formula	symmetry	case	theory	remark	V/N [Å3/atom]	expt.
AlSc₂Zn	P4/mmm	-	r²SCAN+D3(BJ)	-	18	-
NiSi₂Zr	P4mm	-	LDA	-	14	-
Ge₂Ta₂TiZr	I4mm	-	HSE06	-	18	-
ordered Cd₀.₆Hg₀.₄Te	Imm2	-	r²SCAN	-	35	-
Hg₅MgS₄Te₂	P3m1	-	PBEsol	-	28	-
Ag2CdSe4	I41/a	at 2 GPa	PBEsol	doubtful: the cell's symmetry or starting geometry may have kept it from a lower structure	21	-
ordered Al₀.₅Ga₁.₅Te₃	P1	-	PET-OMAD-S (machine-learned potential)	-	31	-
AgAuCs₆O₂	P6̄m2	-	AM05	-	39	-
C₂Hf₄InSe	P6̄m2	-	r²SCAN+rVV10	-	17	-
NbS₂	R3̄m	external pressure of 1.5 GPa	rVV10	-	20	-
AlGaN₃Sc	Imm2	-	r²SCAN	-	10	-
Co₂Si₂W	Fmmm	-	mBEEF	-	12	-
Si₂Zr	P6/mmm	-	WC	-	16	Si2Zr (Cmcm): volume 16.71 Å³/atom (diffraction)
InNiPtSc	I4̄m2	-	HISS	-	16	-
Al₂GaIn₃Sb₆	Pmm2	-	HSE06	-	32	-
CaMgAsCl	R-3m	-	SCAN+rVV10	-	24	-